Cr3Co3Ir2 (P-6m2), (0001) plane strained biaxially by +0.8% by PET-MAD-S 1.6 (machine-learned potential) → E(ε) − E(0) 1.939 meV per atom, average in-plane normal stress (+ tensile, − compressive) 3.178 GPa
Ga2NSb (P3m1) by MACE-MPA-0 (machine-learned potential) → V/N 19.0 A^3/atom
MnCoNi2 (Pmmm), -3% uniaxial strain along [100] by SevenNet-l3i5 (machine-learned potential) → E(ε) − E(0) 8.013 meV per atom, longitudinal stress in uniaxial tension (+) or compression (−) -8.142 GPa
zinc(II) sulfate (F-43m) by r2SCAN → V/N 19.7 A^3/atom; vs experiment: ZnSO4 (Pnma): volume = 11.55 Å³/atom (diffraction)
GdLaB12 (P4/mmm) by PBE+U → V/N 10.1 A^3/atom
Zr3Mg (Pm-3n) by SevenNet-0 (machine-learned potential) → bulk elastic modulus 76 GPa
Ga3AlAs4 (I-42m), +3% uniaxial strain along [100], other dimensions held by rev-vdW-DF2 → hole effective mass m_h* harmonically averaged over directions 0.070 m_0
A-type Y2O3 (P-3m1) by LDA → calculated bandgap 4.12 eV; vs experiment: Y2O3 (Ia-3): band gap = 5.6 eV (approximate)